Computed values

ordered SnSe0.75Te0.25 [Pm] by rev-vdW-DF2 → volume 28.6 Å^3/atom
Sr2SnO4 [P42/ncm], +0.5% uniaxial strain along [001] by PET-OMAD-S+D3(BJ) (machine-learned potential) → volume 14.5 Å^3/atom
FeNb8 [Fmmm] by r2SCAN+rVV10 → volume 17.0 Å^3/atom
Co2Sn5Y4 [C2/m] by MACE-MPA-0 (machine-learned potential) → volume 23.5 Å^3/atom
CoRh2Ta [Ama2] by HSE12 (remark: doubtful: the cells may be in different spin or electronic states, so their differences needn't come from the stated change) → volume 13.4 Å^3/atom
NbW2CN2 [Amm2], -3% uniaxial strain along [100] by r2SCAN → volume 10.3 Å^3/atom
C2H8MgN2O4S2 [P2_1/c], at 4 GPa by rVV10 → volume 10.2 Å^3/atom; vs experiment: C2H8MgN2O4S2 (P21/c) at ambient pressure: volume = 12.83 Å³/atom (diffraction)
Co2NbRu2Ti [Imm2], +1.5% biaxial strain in the (010) plane by r2SCAN → volume 13.9 Å^3/atom
AlBi3Mo4N12 [C2] by PBEsol → volume 14.3 Å^3/atom
CuInMn2S4 [I-42m] by SevenNet-0 (machine-learned potential) → volume 21.8 Å^3/atom
CH2ClI [Pna2_1], +1% biaxial strain in the (001) plane by HSE06+D3(BJ) → volume 19.7 Å^3/atom; vs experiment: unstrained CH2ClI (Pna21): volume = 20.71 Å³/atom (180 K, diffraction)
C2HfNb [P4/mmm] by PBEsol → volume 11.6 Å^3/atom